First-principles data

formula  symmetry  case  experiment  functional  remark  result
Sn2CGe  Cm, monoclinic  -  -  SevenNet-l3i5 (machine-learned potential)  -  average volume per atom 22 A^3/atom
W2Se3S  -  sheet  -  PBE  -  lattice constant a 3.287 Å; cell parameter along the b axis 5.689 Å; average nearest-neighbour interatomic distance 2.483 Å; thickness excluding van der Waals radii 3.414 Å
W  Fm-3m  -  -  LDA  -  density of states at the Fermi energy 1.299 states/eV per atom
YAgO2  P63/mmc  +3.6% biaxial strain in the (0001) plane  -  PBE  -  lowest optical phonon frequency at Γ (imaginary shown as negative) 31.27 cm-1; ⟨ε_∞⟩ 4.835; long-wavelength index of refraction (isotropic average) 2.199; birefringence (n_e − n_o) -0.059
Ba2SrTi3O9  Amm2  -  -  rigid-ion Morse (force field)  doubtful  average volume per atom 13 A^3/atom
B2 NiGa  Pm-3m, cubic  -  volume 12.02 Å³/atom (diffraction)  PET-OMat-S (machine-learned potential)  -  average volume per atom 12 A^3/atom
Sn9Si3O16  C222, orthorhombic  -  -  HSEsol  -  calculated smallest valence-to-conduction band gap at the same k-point 1.951 eV
cobalt nickel silicide (CoNi2Si6)  P-3m1, trigonal  +2.25% shear strain between [1-100] and [0001]  -  PBE  -  electronic density of states near the Fermi level (within about 0.2 eV) 0.205 states/eV per atom; E(ε) − E(0) 1.360 meV atom⁻¹; tangential stress 1.488 GPa
iridium copper germanide (IrCuGe2)  Pnnm, orthorhombic  -  -  PBEsol  -  electronic density of states near the Fermi level (within about 0.2 eV) 0.357 states/eV per atom
barium strontium titanium oxide (BaSrTi2O6)  P4/mmm, tetragonal  -1.5% biaxial strain in the (001) plane  -  CHGNet 0.3.0+D3(BJ) (machine-learned potential)  -  average volume per atom 12 A^3/atom
GeSi7C8  R3m  -0.8% biaxial strain in the (0001) plane  -  GFN1-xTB (tight binding)  -  hole conductivity effective mass (directional harmonic mean) 1.151 m0
TeMoO6  P4mm, tetragonal  -  -  PET-MAD-S 1.6 (machine-learned potential)  -  lowest optical phonon frequency at Γ (imaginary shown as negative) -130.8 cm-1